Simulation summary

crystal, symmetry, system, theory, atomic volume [Å^3/atom], experiment
RuO2, P42/mnm, -, r²SCAN, 10.4, volume 10.46 Å³/atom (diffraction)
AlGa3Ca, I4mm, pressure: 2 GPa, r²SCAN, 19.6, -
Ga2Se2Te, R3m, -, r2SCAN+rVV10, 23.6, Ga2Se2Te (I41md): volume 28.26 Å³/atom (diffraction)
Ag2ZnSnS4, Pc, +0.75% biaxial strain in the (001) plane, r²SCAN, 23.2, -
In3CuSb2S2, P-4m2, -, HSE12s, 27.8, -
Zn3CdSeTe3, R3m, pressure: 2 GPa, r2SCAN+D3(BJ), 27.2, -
Al4YSr, F-43m, -, HSE06, 21.8, -
ZnMg3Ca, I4mm, -, AM05, 24.6, -